Computed values

Cd4MgS4Se (R3m) by r2SCAN (remark: without LO-TO splitting) => top zone-centre optical mode 367 1/cm
Ti3Al (Pmmn) by PET-OMAD-S (machine-learned potential) => modulus of rigidity (Hill average) 58.99 GPa, E_Hill 150.4 GPa, relative energy vs. the P63/mmc polymorph 10.29 meV/atom, ν_VRH 0.275, longitudinal wave speed cL in a polycrystal 6.591 km/s, transverse acoustic velocity vT in polycrystalline form 3.672 km/s; vs experimental value: Ti3Al (P63/mmc): shear modulus = 59 GPa, Young's modulus = 145 GPa (polycrystal, 298 K, stoichiometric binary), Poisson's ratio = 0.31 (polycrystal, 298 K)
LaMnSi2 (Cmcm) by PBEsol => lowest optical phonon frequency at Γ (imaginary shown as negative) 106.3 1/cm
Au2CdI4 (I-42m) by r2SCAN+rVV10 => directionally averaged hole effective mass (harmonic mean) 0.403 m_0
NbAu5 (Cmmm) by PBEsol => lowest optical phonon frequency at Γ (imaginary shown as negative) 61.63 1/cm
Cd2HgBe2Se5 (R3m) by r2SCAN => directionally averaged hole effective mass (harmonic mean) 0.361 m_0
CsKAuAs (Ama2) by r2SCAN => cell volume per atom 34 Å^3/atom
Sr3Al2As4 (C2/c), ε_biax = -0.75% in the (100) plane by r2SCAN => calculated bandgap 1.5 eV